Computed values

| Formula | Space group | Case | Functional | Remark | Result | measured |
|---|---|---|---|---|---|---|
| NiCu4 | I4/mmm | (101) surface, 9.9 Å film | r2SCAN+rVV10 | doubtful: it includes the strain energy of another functional's geometry | surface formation energy 2.34 J m-2 | - |
| Mg2Sc2MnS6 | - | (110) film, about 10 Å thick (on the ordered crystal's own axes), with O for the outermost S | HSE06 hybrid DFT | - | ionization potential (IP) 4.75 eV | - |
| Co3Ga2Ge2 | Immm | - | r2SCAN meta-GGA | - | formation energy per atom -0.08 eV/atom | - |
| trigonal barium calcium gold arsenide BaCaAu2As2 | P-3m1, no. 164 | (11-20) slab, 8.9 Å thick film | HSE06 hybrid DFT | - | theoretical band-gap energy 0.26 eV | - |
| tetragonal V-Mo-Mn compound V4MoMn5 | P4/mmm, no. 123 | (110) slab, 4.0 Å thick film | GGA-PBEsol | - | surface formation energy 3.17 J m-2 | - |
| rhombohedral Ru-Pt compound Ru6Pt | R-3m, no. 166 | (0001) slab, 15.4 Å thick film | r2SCAN+SOC | - | surface formation energy 2.56 J m-2 | - |
| orthorhombic cadmium mercury telluride Cd2HgTe3 | Pmn2_1, no. 31 | (010) slab, 13.8 Å thick film | GGA-PBEsol | - | electron affinity (EA) 4.13 eV | - |
| rhombohedral CdZn6Se3Te4 | R3m, no. 160 | neutral Te-site vacancy (site 4 of 4), 42-atom simulation cell, with respect to the elemental phases | PBEsol+D3(BJ) | doubtful: it includes the strain energy of another functional's geometry | formation energy E_f 3.59 eV | - |
| trigonal molybdenum cobalt nickel silicide Mo2CoNi2Si4 | P-3m1, no. 164 | - | GGA-PBEsol | - | lowest optical-branch frequency at the BZ center (negative for an imaginary mode) 79.49 cm-1 | - |
| orthorhombic titanium arsenide Ti2As | Pnma, no. 62 | (001) slab, 12.2 Å thick film | GGA-PBEsol | - | D(E) averaged from about 0.2 eV below to about 0.2 eV above E_F 1.001 states/eV per atom | - |
| Mg5CuZn4 | P4/mmm | neutral Zn vacancy (8-fold site), 40-atom cell, from the pure elements | vdW-DF2 | doubtful: it includes the strain energy of another functional's geometry | formation energy E_f 0.12 eV | - |
| orthorhombic PdPS | Pbcn, no. 60 | nanosheet, thickness of 2 layers | DFT-LDA | - | electron affinity (EA) 4.83 eV | - |
| orthorhombic Hf-Ga compound Hf5Ga | Cmmm, no. 65 | (010) slab, 6.5 Å thick film | DFT-LDA | - | D(E) averaged from about 0.2 eV below to about 0.2 eV above E_F 1.749 states/eV per atom | - |
| Mn2B | I4/mcm | Mo substituting for Mn, 1 in 16 | GGA-PBEsol | - | lattice parameter along the a axis 5.044 Å; unit-cell parameter c 4.125 Å; average distance from the dopant site to its 15 nearest neighbors 2.504 Å; atomic volume change ΔΩ/Ω_0 2.882 % | - |
| rhombohedral Ru-Ir-Cu-Al compound Ru2Ir2CuAl3 | R-3m, no. 166 | (11-20) slab, 6.3 Å thick film | r2SCAN meta-GGA | - | work function Φ 4.89 eV | - |
| IrRhCo2 | I-4m2 | - | rev-vdW-DF2 | - | D(E) averaged from about 0.2 eV below to about 0.2 eV above E_F 1.485 states/eV per atom; average v_F 3.029 10⁵ m/s; spin polarisation of the electronic states near the Fermi level -8.63 %; maximum local spin moment 1.218 Bohr magnetons | - |
| tetragonal Ag-In-Ga compound AgInGa2 | P4/mmm, no. 123 | neutral Ga-on-Ag antisite defect, supercell of 32 atoms | r2SCAN meta-GGA | - | D(E) averaged from about 0.4 eV below to about 0.4 eV above E_F 0.349 states/eV per atom | - |
| matlockite-type YOCl | - | - | r2SCAN meta-GGA | - | formation energy per atom -3.46 eV/atom | formation enthalpy -1005 kJ/mol (powder, 298 K, solution calorimetry in 4 N HCl) |
| alpha-CuI2O6 | - | F atom occupying an O lattice site (site 3 of 6), 1/24 substitution | r2SCAN meta-GGA | - | substitution energy E_sub -0.59 eV | - |
| triclinic In4AsSb3 | P-1, no. 2 | neutral In-on-Sb antisite defect (site 1 of 2), 32-atom simulation cell, with respect to the elemental phases | DFT-LDA | doubtful: it includes the strain energy of another functional's geometry | formation energy E_f 0.04 eV | - |
| HfAg3S4 | P-43m | V substituting for Hf, 1 in 4 | r2SCAN+SOC | doubtful: it includes the strain energy of another functional's geometry | substitution energy E_sub 0.80 eV | - |
| monoclinic thorium indium lead telluride ThIn2PbTe4 | P2/m, no. 10 | Cd atom occupying an In lattice site (site 1 of 2), 1/8 substitution | HSE06 hybrid DFT | doubtful: it includes the strain energy of another functional's geometry | substitution energy E_sub 0.82 eV | - |
| trigonal Bi2STeCl2 | P3m1, no. 156 | I atom occupying a Cl lattice site (site 1 of 2), 1/8 substitution | r2SCAN meta-GGA | doubtful: it includes the strain energy of another functional's geometry | substitution energy E_sub 0.67 eV | - |
| hexagonal Mn7AsP3 | P-6m2, no. 187 | - | PET-OMat-S (machine-learned potential) | - | Debye temperature Θ_D from the average sound velocity 474.4 K | - |
| Heusler NbCo2Al | - | neutral Nb-site vacancy, 32-atom simulation cell, with respect to the elemental phases | r2SCAN meta-GGA | - | formation energy E_f 4.37 eV | - |
| Ir3Si | I4/mcm | (101) surface, 8.7 Å film | r2SCAN meta-GGA | - | surface formation energy 2.45 J m-2 | - |
| TaNb3Zn4 | I4mm | - | GGA-PBEsol | - | cell volume per atom 16.3 A^3/atom | - |
| orthorhombic Hf-Zr-Cu compound HfZrCu3 | Cmcm, no. 63 | (001) slab, 8.4 Å thick film | HSE06 hybrid DFT | - | work function Φ 3.89 eV | - |
| tetragonal Rh-Ni-Zn-In compound Rh4NiZnIn2 | P4/mmm, no. 123 | neutral Rh-site vacancy, supercell of 32 atoms | r2SCAN+rVV10 | - | D(E) averaged from about 0.4 eV below to about 0.4 eV above E_F 0.494 states/eV per atom; spin polarisation of the electronic states near the Fermi level -34.81 %; cell spin magnetic moment 7.322 Bohr magnetons; maximum local spin moment 1.130 Bohr magnetons | - |
| SrNiSi3 | I4mm | (100) surface, 6.2 Å film | r2SCAN meta-GGA | - | mean distance to the closest neighbouring atom 2.479 Å; slab thickness d between the centres of the outermost atoms 4.450 Å; shortest interatomic contact 2.231 Å | - |
| monoclinic Ca-Ni-Ga compound CaNi2Ga | C2/m, no. 12 | - | r2SCAN meta-GGA | - | lattice parameter along the a axis 9.047 Å; unit-cell parameter b 5.220 Å; unit-cell parameter c 8.368 Å | - |
| triclinic In3GaAl2AsSb5 | P1, no. 1 | - | GGA-PBEsol | doubtful: the gap is so narrow that the bands may be inverted | electron effective mass 0.02 m₀ | - |